Simulation summary

Compound  Space group  Case  Theory  Remark  Result  measured
trigonal ordered Sc0.5In0.5N  P3m1, #156  ε_[1-100] = -1.5%, uniaxial  WC  -  calculated smallest direct gap 1.318 eV  -
trigonal CaAl2C2  P-3m1, #164  -3.6% biaxial (0001) strain at constant perpendicular cell length  r2SCAN  -  calculated smallest direct gap 2.236 eV  -
monoclinic ordered Sr2Zn0.5Cd0.5Bi2  Cm, #8  biaxial ε∥ = +1.2%, (001) plane  HSE06  -  calculated smallest direct gap 0.405 eV  -
trigonal RbHgInBr6  P312, #149  lattice parameters set to CsHgInBr6 values  PBEsol+D3(BJ)  doubtful: a control may not isolate what it is meant to, or may not be quite as described  calculated smallest direct gap 2.067 eV  -
cubic Ba2LuAsO6  Fm-3m, #225  -  LDA  -  calculated smallest direct gap 3.071 eV  -
rhombohedral ordered Mg0.25Zn0.75S0.5Se0.5  R-3m, #166  -  HSE06  -  calculated smallest direct gap 0.897 eV  -
orthorhombic Bi2OS2  Ibam, #72  sheared by +3% between the [100] and [001] axes  HISS+SOC  -  calculated smallest direct gap 2.073 eV  Bi2OS2 (P4/nmm): optical gap = 0.99 eV (from a Tauc plot that assumes a direct transition, at an unstated temperature, by diffuse reflectance, on a powder)
MgTlO6Br  P312  -  mTASK  -  calculated smallest direct gap 0.870 eV  -
ferroelectric orthorhombic hafnium dioxide  -  uniaxially strained by +1% along [100], zero transverse strain  WC  -  calculated smallest direct gap 4.436 eV  unstrained HfO2 (phase not stated): smallest direct gap = 5.9 eV
tetragonal Ga2Al2B3P7  I-4m2, #119  -  PBEsol  -  calculated smallest direct gap 0.596 eV  -
tetragonal BaSrZnN2  I4mm, #107  -  MS0  -  calculated smallest direct gap 1.098 eV  -
trigonal HfPtSe3Te  P3m1, #156  biaxial ε∥ = -0.75%, (0001) plane  r2SCAN+D3(BJ)  -  calculated smallest direct gap 1.018 eV  -
monoclinic lutetium disilicate  C2/m, #12  P = 12 GPa  r2SCAN  -  calculated smallest direct gap 5.394 eV  Lu2Si2O7 (C2/m) at ambient pressure: optical gap = 7.15 eV (10 K, exciton peak in synchrotron VUV luminescence excitation)
monoclinic ordered Cs1.5Rb0.5CuP  Pm, #6  biaxial ε∥ = -1.2%, (100) plane  HSE06  -  calculated smallest direct gap 1.690 eV  -
rhombohedral Ba2SrH3O3Br3  R3, #146  uniaxially strained by +2% along [11-20], zero transverse strain  r2SCAN  -  calculated smallest direct gap 4.777 eV  -
tetragonal Na2CuAsS4  I-42m, #121  lattice parameters set to Na2CuSbS4 values  TASK  -  calculated smallest direct gap 1.397 eV  -
rhombohedral ordered In0.5Ga0.5S0.75Se0.25  R3m, #160  biaxial ε∥ = +2%, (0001) plane  optB88-vdW  -  calculated smallest direct gap 0.250 eV  -
orthorhombic Li2GeSe3  Imm2, #44  -  r2SCAN-L  -  calculated smallest direct gap 0.898 eV  -
trigonal InGaAlAs3  P3m1, #156  -  r2SCAN0  -  calculated smallest direct gap 1.924 eV  -
monoclinic C2Br4S2  P21/c, #14  lattice parameters set to C2Cl4S2 values  evGW0@r2SCAN  -  calculated smallest direct gap 4.336 eV  -
orthorhombic Ga5N4P  Imm2, #44  -  HISS+SOC  -  calculated smallest direct gap 1.278 eV  -
trigonal Y2CF2  P-3m1, #164  -  WC  -  calculated smallest direct gap 1.218 eV  -
hexagonal ordered CuIn0.5Ga0.5O2  P-6m2, #187  -  HISS  -  calculated smallest direct gap 3.887 eV  -
trigonal In3Ga2AlP6  P3m1, #156  -  HSE12s  -  calculated smallest direct gap 1.420 eV  -
rhombohedral ordered Rb0.5Li0.5Br  R-3m, #166  -  HSE06  -  calculated smallest direct gap 5.291 eV  -
orthorhombic BaLu2O4  Cmcm, #63  -  HSE12s  -  calculated smallest direct gap 4.716 eV  -
α-gallium(III) nitride  -  biaxial ε∥ = -1%, (10-10) plane  AM05  -  calculated smallest direct gap 2.046 eV  unstrained GaN (hexagonal, P63mc): band gap = 3.5 eV (0 K)
Zn6SeSTe4  I222  -  MS-PBEl  -  calculated smallest direct gap 0.691 eV  -
rhombohedral K4ZnSb2  R-3m, #166  biaxial ε∥ = +2%, (10-10) plane  DD-RSH-CAM  -  calculated smallest direct gap 1.901 eV  -
TaVPd2Al2  P-4m2  -  HSEsol+SOC  -  calculated smallest direct gap 0.326 eV; hole mass (harmonic mean over directions) 0.138 m_e  -
rhombohedral NaLaTe2  R-3m, #166  -  HSE06  -  calculated smallest direct gap 2.864 eV; hole mass (harmonic mean over directions) 0.777 m_e; shear modulus (Hill average) 16.14 GPa; Young's modulus (Hill average) 40.56 GPa; elastic constant C11 59.12 GPa; elastic constant C12 17.77 GPa  -
rhombohedral LiBiS2  R-3m, #166  -  r2SCAN  -  calculated smallest direct gap 1.761 eV  -